Computed values

LDA gives Ga2Mg6N (space group Fm-3m, cubic) an atomic volume of 16.9 Å3/atom.
MACE-MPA-0 (machine-learned potential) predicts that SnPb2CaTe4 (space group P4/mmm, tetragonal) (-2.4% biaxial strain in the (001) plane) has an energy difference ΔE with respect to the unstrained lattice of 13.16 meV per atom and a mean biaxial stress (tension positive) of -2.733 GPa.
MACE-MPA-0 (machine-learned potential) predicts that Zn2Cd3S4Se (space group R3m, rhombohedral) has a bulk modulus B of 52 GPa.
PET-OMat-S (machine-learned potential) gives CuScMg (space group I4mm, tetragonal) a bulk modulus B of 58 GPa.
r²SCAN predicts that LuB (space group P21/m) has an atomic volume of 16.5 Å3/atom.
N12 predicts that CsSbSe2 (space group R3m, rhombohedral) has a formation enthalpy of -0.58 eV atom⁻¹.
GGA-PBEsol predicts that In2La6NO (space group Fm-3m, cubic) has a longitudinal wave velocity of the polycrystalline aggregate of 4.267 km/s, a transverse elastic wave velocity in the polycrystal of 2.453 km/s and a Debye characteristic temperature from elastic data of 275.4 K.
GGA-PBEsol gives Ga2In4P3As3 (space group P3m1, trigonal) a bulk modulus B of 64 GPa.
HSE06 predicts that Fr2PI3Br2 (space group Cm, monoclinic) has a highest Γ-point phonon frequency of the simulation cell of 379.6 cm⁻¹ and an enthalpy of mixing ΔH_mix from the I4mm end members Fr2PBr5 and Fr2PI5 of 3.568 meV per atom.
HSE06 gives ScCsGeBr6 (space group P312, trigonal) (+4.5% shear strain between [11-20] and [0001]) a calculated energy gap of 3.90 eV.
GGA-PBEsol predicts that CdSrBaAs2 (space group Cmc21, orthorhombic) (on the lattice of BaSrMgAs2) has a calculated energy gap of 0.57 eV.
vdW-DF2 predicts that Cu2LaSrP2 (space group P-3m1, trigonal) has an electronic density of states near the Fermi level (within about 0.2 eV) of 0.346 states/eV per atom.
r2SCAN+D4 predicts that Mg4RbP3 (space group P4/mmm, tetragonal) has a hole effective mass mh* harmonically averaged over directions of 0.878 mₑ.
r2SCAN+D3(BJ) predicts that As4Se3 (space group R-3m) (at 4.5 GPa) (remark: without LO-TO splitting) has an ω_max(Γ) of 279 cm⁻¹.
HSE06 predicts that FrScO2 (space group I-42d) has a bulk modulus B of 49 GPa.
rev-vdW-DF2 gives Nb3TaSe8 (space group R-3m, rhombohedral) (remark: doubtful: it includes the strain energy of another functional's geometry) an enthalpy of mixing ΔH_mix from the R-3m end members TaSe2 and NbSe2 of -1.188 meV per atom.
GGA-PBEsol gives WZnAl2 (space group I-4m2) (at 5 GPa) a lowest optical phonon frequency at Γ (imaginary shown as negative) of 144.3 cm⁻¹.
GGA-PBEsol gives barium trisulfide (space group P-421m, tetragonal) (+0.5% biaxial strain in the (001) plane) an energy difference ΔE with respect to the unstrained lattice of 0.272 meV per atom and a mean biaxial stress (tension positive) of 0.415 GPa.
r²SCAN gives RhIrLa (space group Imma, orthorhombic) a density ρ of 12.74 g/cc, a mean nearest-neighbour distance of 2.864 Å, a lattice parameter a of 5.404 Å, a unit-cell edge length b of 5.435 Å, a c of 7.703 Å and a mean bond length between the Rh site and its 6 nearest neighbours of 2.717 Å.
HSE06 gives HgMgSe2 (space group I-42d, tetragonal) (-1% uniaxial strain along [001]) an atomic volume of 27.8 Å3/atom.
r2SCAN-L predicts that Zn3S2Te (space group I-4m2, tetragonal) (-1% uniaxial strain along [001]) has an energy difference ΔE with respect to the unstrained lattice of 0.756 meV per atom and a uniaxial stress (tension positive) of -0.451 GPa.
GGA-PBEsol gives K3Cs3TeS2Se3 (space group R3, rhombohedral) a shear modulus (VRH average) of 7.10 GPa, a VRH Young's modulus of 18.44 GPa, a stiffness matrix element C11 of 26.66 GPa, a stiffness matrix element C12 of 14.63 GPa, a stiffness matrix element C13 of 9.16 GPa and a stiffness matrix element C33 of 20.48 GPa.
GGA-PBEsol predicts that PtCaGeSi2 (space group I4mm, tetragonal) has a stiffness matrix element C33 of 175.6 GPa, a stiffness matrix element C44 of 44.64 GPa, a ν_VRH of 0.331, a longitudinal wave velocity of the polycrystalline aggregate of 4.860 km/s, a transverse elastic wave velocity in the polycrystal of 2.442 km/s and a Debye characteristic temperature from elastic data of 310.4 K.
GGA-PBEsol predicts that ScInAl2N4 (space group R-3m) (at 7.5 GPa) (remark: without LO-TO splitting) has an ω_max(Γ) of 745 cm⁻¹.
SevenNet-l3i5 (machine-learned potential) gives ZnCdMg2S4 (space group R3m, rhombohedral) a formation enthalpy of -1.06 eV atom⁻¹.
LDA+U predicts that La2GaCoO6 (space group R-3) has a calculated energy gap of 1.95 eV.
r²SCAN gives wurtzite gallium(III) phosphide (+1% biaxial strain in the (11-20) plane) a lattice parameter a of 3.867 Å, a c of 6.400 Å, a density ρ of 4.066 g/cc, a mean nearest-neighbour distance of 2.365 Å, a shortest P–X distance (X in the first shell) of 2.365 Å and a maximum distance from P to its first-shell neighbors of 2.387 Å. Experiment gives GaP (P63mc) a = 3.839, c = 6.34 Å (nanostructure, powder X-ray diffraction). Experiment gives unstrained GaP (zincblende, F-43m) a density of 4.13 g/cm³ (300 K).
GGA-PBEsol predicts that TeS (space group P1, triclinic) (-2% biaxial strain in the (001) plane) has an energy difference ΔE with respect to the unstrained lattice of 1.899 meV per atom and a mean biaxial stress (tension positive) of -0.643 GPa.
GGA-PBEsol gives AuRbH3 (space group I4/mmm, tetragonal) a hole effective mass mh* harmonically averaged over directions of 0.309 mₑ, a shear modulus (VRH average) of 11.51 GPa, a VRH Young's modulus of 28.50 GPa, a stiffness matrix element C11 of 33.60 GPa, a stiffness matrix element C12 of 6.33 GPa and a stiffness matrix element C13 of 12.42 GPa.
DSH gives silver aluminum disulfide (space group P3m1, trigonal) (+3.38% shear strain between [0001] and [11-20]) a calculated energy gap of 2.99 eV. In the lab, unstrained AgAlS2 (I-42d) shows a band gap of 3.13 eV (single crystal, room-temperature gap).
HSE06 predicts that Ga2ZnRu3 (space group P4/mmm, tetragonal) (remark: without LO-TO splitting) has an ω_max(Γ) of 233 cm⁻¹.
r²SCAN gives MnFeAl2 (space group P4/mmm) (remark: doubtful: it relaxed to a cell whose proportions differ from the given one's by over 8%) a lowest optical phonon frequency at Γ (imaginary shown as negative) of 179.9 cm⁻¹.